Calculations on tetragonal In1 Li2 O4 Y1 [I4̄m2] with GGA-PBEsol (remark: without LO-TO splitting) yield an ω_max(Γ) of 517 cm-1. In experiments on unstrained LuF3 (Pnma), the highest zone-centre phonon is 528 cm⁻¹ (295 K, polarized Raman). Calculations on trigonal lutetium trifluoride (LuF₃) [P3̄m1] (-1.2% uniaxial strain along [0001]) with SevenNet-0 (machine-learned potential) (remark: without LO-TO splitting) yield an ω_max(Γ) of 445 cm-1. Calculations on AlB2-type VB2 [P6/mmm] (-1% biaxial strain in the (0001) plane) with GGA-PBE (remark: without LO-TO splitting) yield an ω_max(Γ) of 957 cm-1. Experiment gives Al2O3 (corundum, R-3c) a highest zone-centre phonon of 751 cm⁻¹ (ceramic, Raman backscattering). Calculations on rhombohedral aluminium oxide (Al₂O₃) [R3̄] with GGA-PBE (remark: without LO-TO splitting) yield an ω_max(Γ) of 713 cm-1. With GGA-PBEsol, we obtain for monoclinic Al1 Ga1 P2 [Cm] (+0.8% biaxial strain in the (001) plane) (remark: without LO-TO splitting) an ω_max(Γ) of 432 cm-1. With Stillinger-Weber (force field), we obtain for trigonal Cd1 Hg1 S3 Zn1 [P3m1] (-2% biaxial strain in the (0001) plane) (remark: without LO-TO splitting) an ω_max(Γ) of 453 cm-1. In experiments on unstrained InSb (zinc blende, F-43m), the highest zone-centre phonon is 180 cm⁻¹ (Raman spectroscopy). With GGA-PBEsol, we obtain for rock-salt InSb [Fm-3m] (+1.5% biaxial strain in the (001) plane) (remark: without LO-TO splitting) an ω_max(Γ) of 121 cm-1. Calculations on VMo2N3 [P-6m2] with MACE-MPA-0 (machine-learned potential) (remark: without LO-TO splitting) yield an ω_max(Γ) of 633 cm-1. Calculations on orthorhombic Co3 Mo1 Nb3 Ru5 [Pmm2] with MACE-MPA-0 (machine-learned potential) (remark: without LO-TO splitting) yield an ω_max(Γ) of 214 cm-1. With MACE-MPA-0+D3(BJ) (machine-learned potential), we obtain for tetragonal O2 Sn1 Zn1 [P4mm] (remark: without LO-TO splitting) an ω_max(Γ) of 532 cm-1. Calculations on ZnAl2Se4 [I-4] with PET-OMat-S (machine-learned potential) (remark: without LO-TO splitting) yield an ω_max(Γ) of 360 cm-1. Calculations on orthorhombic Al3 Cu2 Pt1 [Fmm2] with EAM (force field) (remark: without LO-TO splitting) yield an ω_max(Γ) of 331 cm-1. With GGA-PBEsol, we obtain for cubic Al1 Bi4 In3 [P4̄3m] (remark: without LO-TO splitting) an ω_max(Γ) of 251 cm-1. Calculations on orthorhombic Al4 Co6 Ta1 Zr1 [Pmm2] with PET-OMat-S (machine-learned potential) (remark: without LO-TO splitting) yield an ω_max(Γ) of 355 cm-1. Calculations on tetragonal Bi1 Li1 Se2 [P4mm] with GGA-PBE (remark: without LO-TO splitting) yield an ω_max(Γ) of 198 cm-1. With GGA-PBE, we obtain for CdMgSn2O6 [R3] (remark: without LO-TO splitting) an ω_max(Γ) of 588 cm-1.